Task: estimate the r²SCAN result for KOsF6 in R-3.
Answer: largest local magnetic moment (spin contribution) 2.285 μB

Q: What does GGA-PBEsol give for In2CrMnO6 in P1?
A: The largest local magnetic moment (spin contribution) is 3.414 μB.

Task: estimate the r²SCAN result for W2MoVO8 in Cmmm.
Answer: largest local magnetic moment (spin contribution) 1.584 μB

Q: What does optPBE-vdW give for MoVTe4 in P-3m1?
A: The largest local magnetic moment (spin contribution) is 1.030 μB.

Task: estimate the GGA-PBEsol result for a Va_{Cs}^0 center (next to 2 Br and 4 Cl) in Cs4Cl3Br in Pm-3m (32-atom host supercell).
Answer: largest local magnetic moment (spin contribution) 0.156 μB

Q: What does HSE give for the HfV2O6 (110) surface in C2/m (d_slab = 9.7 Å)?
A: The largest local magnetic moment (spin contribution) is 0.803 μB.

Task: estimate the r²SCAN+rVV10 result for the SrCrMn2F8 (010) surface in Cmmm (d_slab = 11.1 Å) (remark: not the ground state).
Answer: largest local magnetic moment (spin contribution) 4.434 μB

Task: estimate the r²SCAN+rVV10 result for Cr2Si2O7 in C2/m (remark: not the ground state).
Answer: largest local magnetic moment (spin contribution) 2.595 μB

Experimentally, MgCr2O4 (I41/amd) has an ordered moment of 1.94 μB (for Cr, neutron diffraction).
Q: What does mBEEF give for CaTi2O4-type magnesium chromite (remark: not the ground state)?
A: The largest local magnetic moment (spin contribution) is 2.916 μB.

Task: estimate the GGA-PBEsol result for NaSrVF6 in P312.
Answer: largest local magnetic moment (spin contribution) 1.609 μB

Q: What does HISS give for Mg4MnSTe4 in I-4?
A: The largest local magnetic moment (spin contribution) is 4.604 μB.

Q: What does HSE give for the CoTiRhSe4 (010) surface in Cm (d_slab = 5.2 Å)?
A: The largest local magnetic moment (spin contribution) is 2.223 μB.

Task: estimate the HLE16 result for the PbRuTeO6 (11-20) surface in P312 (d_slab = 10.5 Å).
Answer: largest local magnetic moment (spin contribution) 1.695 μB

Q: What does r²SCAN give for a Va_{N}^0 center in Cs2FeNiC6N6 in Fm-3m (32-atom host supercell)?
A: The largest local magnetic moment (spin contribution) is 1.702 μB.

Task: estimate the r²SCAN+rVV10 result for SrCuF4 in I4/mcm.
Answer: largest local magnetic moment (spin contribution) 0.775 μB

Q: What does HSE give for NdBi2O4I in P4/mmm?
A: The largest local magnetic moment (spin contribution) is 2.829 μB.

Task: estimate the mTASK result for an Y_{Ca} center in SrCaGe in P4/nmm (1 out of 8).
Answer: largest local magnetic moment (spin contribution) 0.283 μB

Task: estimate the HISS result for the MnFe2F8 (101) surface in I-42m (d_slab = 4.3 Å) (remark: not the ground state).
Answer: largest local magnetic moment (spin contribution) 4.408 μB

Task: estimate the MS2 result for Sc15SnO24 in C2.
Answer: largest local magnetic moment (spin contribution) 0.372 μB

Task: estimate the LDA+U result for Ba3MnSn2O9 in P-3m1.
Answer: largest local magnetic moment (spin contribution) 3.002 μB

Q: What does HSE give for a P_{O} center (site 1 of 2) in Rh2O3(II)-type iron sesquioxide (1 out of 24)?
A: The largest local magnetic moment (spin contribution) is 4.247 μB.

Task: estimate the HSE result for MgZnPbMnO6 in R3.
Answer: largest local magnetic moment (spin contribution) 2.960 μB

Q: What does HSE give for a sheet of MnS2 in R-3m (1 layer)?
A: The largest local magnetic moment (spin contribution) is 3.421 μB.

Q: What does r²SCAN give for AgCoF4 in Cmmm (remark: not the ground state)?
A: The largest local magnetic moment (spin contribution) is 3.083 μB.

Task: estimate the PBEsol+SOC result for HfVSn2O8 in Immm.
Answer: largest local magnetic moment (spin contribution) 0.949 μB and maximum on-site orbital magnetic moment (absolute value) 0.037 μB

Task: estimate the PBEsol+SOC result for Zn14FeS6Se9 in P1.
Answer: largest local magnetic moment (spin contribution) 3.273 μB and maximum on-site orbital magnetic moment (absolute value) 0.120 μB

Task: estimate the GGA-PBEsol result for a Mo_{La} center in m-lanthanum niobate (1 out of 4) (remark: doubtful: differences from other cells or methods may come from unequal k-meshes, smearings or other settings).
Answer: largest local magnetic moment (spin contribution) 1.774 μB

When CuSeO4 (Pnma) is measured, the ordered moment is 0.9 μB (for Cu, 7.2 K).
Task: estimate the HISS result for copper(II) selenate (CuSeO4) in Pnma.
Answer: largest local magnetic moment (spin contribution) 0.830 μB

Experimentally, NiTiO3 (R-3) has an ordered moment of 2.25 μB (for Ni).
Task: estimate the mTASK result for ilmenite-type nickel titanium oxide (remark: not the ground state).
Answer: largest local magnetic moment (spin contribution) 1.724 μB

Q: What does rVV10 give for a Te_{Br} center in Y2O2BrI in P4mm (1 out of 4) (remark: doubtful: differences from other cells or methods may come from unequal k-meshes, smearings or other settings)?
A: The largest local magnetic moment (spin contribution) is 0.567 μB.

Q: What does MS1 give for Rb2NiF5 in P4/mmm?
A: The largest local magnetic moment (spin contribution) is 0.917 μB.

Q: What does HSE give for a slab model of the (0001) surface of NiCu2Al2 (~10 Å thick, indexed on the ordered crystal's axes, outermost Al replaced by Mn)?
A: The largest local magnetic moment (spin contribution) is 4.207 μB.